Task: estimate the r2SCAN+rVV10 result for strontium chlorate (Fdd2).
Answer: net spin moment 0.00 Bohr magnetons per atom

Task: estimate the r2SCAN+U result for YNi2ScO6 (R3).
Answer: volume 10.5 A^3/atom

Q: What does phonons at Γ and the response to a field (r2SCAN+rVV10) give for tin diselenide (R-3m) (temperature: 300, bands: hse06, carriers: electrons, doping: 19)?
A: The εs (AMSET input) is 15.1 and the effective polar optical phonon energy is 27 meV.

Task: estimate the r2SCAN+rVV10 result for CsGeS5Ta (P1).
Answer: calculated density 4.38 g/cm3, energy relative to competing phases -24 meV/atom and cohesive energy 4.60 eV atom⁻¹
When CsGeS5Ta (triclinic, P-1) is measured, the density is 4.363 g/cm³ (calculated from X-ray cell).

Task: estimate the r2SCAN+D3 result for AlBaHSi (P-3m1).
Answer: calculated density 3.81 g/cm3 and energy relative to competing phases 16 meV/atom

Task: estimate the r²SCAN result for La2Lu3Pd2Ag2 (Cmmm) (remark: the magnetic order is undecided).
Answer: net spin moment 0.03 Bohr magnetons per atom

Q: What does r2SCAN+rVV10 give for BiSb3O6 (P-1)?
A: The ε(0) is 45.1.

Task: estimate the r²SCAN result for B2Rh2Ta (Imm2).
Answer: net spin moment 0.00 Bohr magnetons per atom

Q: What does r2SCAN+rVV10 give for AgBr5Cl4 (P-4)?
A: The net spin moment is 0.00 Bohr magnetons per atom.

Q: What does r2SCAN+rVV10 give for Bi2KPb (P4/mmm)?
A: The enthalpy of formation is -0.19 eV atom⁻¹.

Q: What does HSE give for BaHgO2 (R-3m)?
A: The net spin moment is 0.00 Bohr magnetons per atom.

Task: estimate the GGA-PBEsol result for cubic Laves phase HfZn2.
Answer: volume 15.8 A^3/atom
Experiment gives HfZn2 (Fd-3m) a volume of 16.34 Å³/atom (diffraction).

Task: estimate the r2SCAN+rVV10 result for P2S6Sr2 (P2_1/c).
Answer: net spin moment 0.00 Bohr magnetons per atom

Q: What does r²SCAN give for As4CaTh3 (Pm-3m)?
A: The volume is 27.1 A^3/atom.

Q: What does HSE give for GaAlSb2 (Pmc21)?
A: The calculated min. direct gap is 1.13 eV.

Q: What does optB86b-vdW give for Au2BrF (Cmm2)?
A: The volume is 21.8 A^3/atom.

Q: What does r²SCAN give for LaMg2Pd (Cmcm)?
A: The calculated density is 5.13 g/cm3, the energy relative to competing phases is -29 meV/atom, the cohesive energy is 3.40 eV atom⁻¹ and the electronic DOS g(EF) is 0.52 per eV per atom.

Task: estimate the r2SCAN+rVV10 result for antimony trioxide (Pccn).
Answer: enthalpy of formation -1.45 eV atom⁻¹
Experiment gives it a formation enthalpy of -706.1 kJ/mol, or -1.4637 eV/atom (valentinite, 298.15 K).

Q: What does a calculation of effective masses (r2SCAN on HSE06's structure, without spin-orbit coupling) give for monoclinic Cu2S3Si?
A: The average hole effective mass is 1.50 m0, the conduction-band density of states effective mass is 0.29 m0, the minimum directional electron effective mass is 0.22 m0, the largest principal value of the conduction-band effective mass tensor is 0.38 m0, the CB to CB+1 separation ΔE at the CBM k-point is 0.67 eV and the valence-band DOS effective mass is 2.75 m0.

Task: estimate the r²SCAN result for Ba2Pd (I4/mmm).
Answer: intrinsic resistivity at 300 K 75.2 μΩ-cm

Q: What does r2SCAN, of the electrons alone, at long wavelengths give for B7O12Y (P-3)?
A: The RI is 1.602 and the linear birefringence is 0.113.

Task: estimate the r²SCAN result for ScCuSn (P63mc).
Answer: calculated density 6.59 g/cm3, energy relative to competing phases 18 meV/atom, cohesive energy 4.32 eV atom⁻¹ and electronic DOS g(EF) 0.15 per eV per atom

Task: estimate the r²SCAN result for K2O6SbTa (R3).
Answer: enthalpy of formation -2.30 eV atom⁻¹

Q: What does r2SCAN+rVV10 give for Bi2Li3Pt2 (P-4m2)?
A: The net spin moment is 0.00 Bohr magnetons per atom.